Calculated properties

Within r²SCAN+D3(BJ)-ATM, the (010) surface of orthorhombic SrRh2B2 (space group Fddd) (4.7 Å thick layer) is found to have a calculated band gap Eg of 0.00 eV.
The (010) surface of Hf2Nb2CN2 (space group Imm2) (11.2 Å film) was studied in hybrid DFT (HSE06), where its calculated band gap Eg equals 0.00 eV.
Within DFT (PBEsol), the (100) surface of tetragonal ZrTaRu (space group I4mm) (11.1 Å thick layer) is found to have a calculated band gap Eg of 0.00 eV.
Within hybrid DFT (HSE06), the (11-20) surface of rhombohedral NaRhSe2 (space group R-3m) (3.8 Å thick layer) is found to have a calculated band gap Eg of 0.00 eV.
Within BEEF-vdW, a (100) slab of ScPd7Ge2 (~8 Å thick, indexed on the ordered crystal's axes, outermost Pd replaced by Pt) is found to have a calculated band gap Eg of 0.00 eV.
The (100) surface of tetragonal PtCu3 (space group I4/mmm) (9.3 Å thick layer) was studied in GAM, where its calculated band gap Eg equals 0.00 eV. When bulk PtCu3 (disordered fcc (A1), Fm-3m) is measured, the band gap is 0 eV (metallic, no gap).
The (100) surface of Cs2CuAuBr6 (space group I4/mmm) (11.3 Å film) was studied in HISS+SOC, where its calculated band gap Eg equals 1.95 eV.
Within HISS, ZrPdIn2 (space group Cmcm) is found to have a calculated band gap Eg of 0.00 eV.
Within HISS, the (001) surface of ScGaO3 (space group C2/c) (5.3 Å film) is found to have a calculated band gap Eg of 5.47 eV.
Within HSE12, the (100) surface of tetragonal Na3GaI4 (space group I4/mmm) (12.8 Å thick layer) is found to have a calculated band gap Eg of 3.49 eV.
Within DFT (LDA), an atomically thin sheet of triclinic TlAsS2 (space group P-1) (number of layers: 2) is found to have a calculated band gap Eg of 1.12 eV. Experiment gives bulk TlAsS2 (lorandite, P21/c) a band gap of 2.25 eV (single crystal, polarized optical spectroscopy).
Within DFT (r2SCAN), trigonal CsKPH (space group P3m1) is found to have a calculated band gap Eg of 1.29 eV.
Within hybrid DFT (HSE06), a (110) slab of WIr3Co2 (≈8-Å-thick layer, indices in the ordered crystal's lattice basis) is found to have a calculated band gap Eg of 0.00 eV.
monoclinic Ti2Br4ICl (space group Pm) was studied in r²SCAN+D3(BJ), where its calculated band gap Eg equals 0.46 eV.
A (0001) slab of Ba2NiF6 (~9 Å thick, indexed on the ordered crystal's axes, outermost Ba replaced by Ca) was studied in DFT (r2SCAN), where its calculated band gap Eg equals 3.55 eV.
Within DFT (PBEsol), monoclinic SrCaMnBiO6 (space group Cm) is found to have a calculated band gap Eg of 0.00 eV.
Within hybrid DFT (HSE06), the (010) surface of orthorhombic Ti2ZnGe3 (space group Amm2) (7.3 Å thick layer) is found to have a calculated band gap Eg of 0.00 eV.
trigonal Ag7Cu2 (space group P-3m1) was studied in HISS, where its calculated band gap Eg equals 0.00 eV.
The (10-10) surface of hexagonal ZrRhAs (space group P-62m) (11.5 Å thick layer) was studied in hybrid DFT (HSE06), where its calculated band gap Eg equals 0.00 eV.
Within hybrid DFT (HSE06), rhombohedral Ru2Ir2CuAl3 (space group R-3m) is found to have a calculated band gap Eg of 0.00 eV.
The (100) surface of tetragonal SrMg2Zn2 (space group I4/mmm) (13.3 Å thick layer) was studied in DFT (PBEsol), where its calculated band gap Eg equals 0.00 eV.
Within HSE12s, the (010) surface of orthorhombic SrAgAl2Si (space group Imm2) (10.9 Å thick layer) is found to have a calculated band gap Eg of 0.00 eV.
A (110) slab of Sc4PdIn3 (~9 Å thick, indexed on the ordered crystal's axes, outermost In replaced by Al) was studied in DFT (PBEsol), where its calculated band gap Eg equals 0.00 eV.
The (110) surface of monoclinic BaMnAs2O8 (space group C2/m) (8.9 Å thick layer) was studied in hybrid DFT (HSE06) (remark: not the ground state), where its calculated band gap Eg equals 3.41 eV.